[GGA-PBE] (11-20)-oriented rhombohedral CdHgSSe surface (R3m, rhombohedral), 4.3 Å thick: calculated band gap = 1.57 eV
[GGA-PBE] rhombohedral MgPbO3 (R3c, rhombohedral), Ag incorporated on the Mg sublattice, 25% Ag-doped: net spin moment of the cell = 1.048 μB, largest spin moment on one atom = 0.452 μB
[MACE-MPA-0 (machine-learned potential)] D019 WCo3, neutral W monovacancy, tungsten-rich, 24 atoms/cell: formation energy = 3.32 eV
[MACE-MPA-0 (machine-learned potential)] orthorhombic Zr2HfSiO8 (Cmmm, orthorhombic), neutral antisite Zr on the Hf sublattice, relative to the pure elements, supercell of 48 atoms: formation energy = 0.59 eV
[PBE+D3(BJ)] TaNbWSe6 (Cm): density = 8.357 g/cm³, mean distance to the nearest neighbour = 2.561 Å, lattice constant a = 15.89 Å, lattice constant b = 3.375 Å, lattice constant c = 7.355 Å, β of the conventional cell = 110.2 °
[GGA-PBE] orthorhombic Ga2AlAsSb2 (Imm2, orthorhombic), neutral antisite As on the Ga sublattice (next to 4 Sb), relative to the pure elements, supercell of 30 atoms: formation energy = 1.39 eV
[PBE+D3(BJ)] tetragonal CsTeO4 (I41/amd, tetragonal) (remark: doubtful: it includes the strain energy of another functional's geometry): formation energy = -0.86 eV per atom
[GGA-PBEsol] (100)-oriented orthorhombic Ga2AlSbAs2 surface (Imm2, orthorhombic), 8.3 Å thick: ionization potential = 4.81 eV
[GGA-PBE] GeSiO4 (C2221), neutral Ge-on-Si antisite, 24-atom cell, from the pure elements: formation energy = 3.53 eV
[GGA-PBE] face-centered cubic silver: volume = 17.8 Å³ per atom [experimental value: volume = 17.05 Å³/atom (293 K, diffraction)]
[GGA-PBEsol] hexagonal Ti3Al (trititanium aluminide) (P63/mmc, hexagonal): lattice constant a = 5.694 Å, lattice constant c = 4.598 Å, density = 4.389 g/cm³, mean distance to the nearest neighbour = 2.802 Å, shortest distance between two atoms = 2.799 Å [experimental value: a = 5.73 Å (Ni3Sn type), density = 4.2 g/cm³]
[HSE06@PBE] antifluorite potassium sulfide: calculated smallest direct gap = 3.464 eV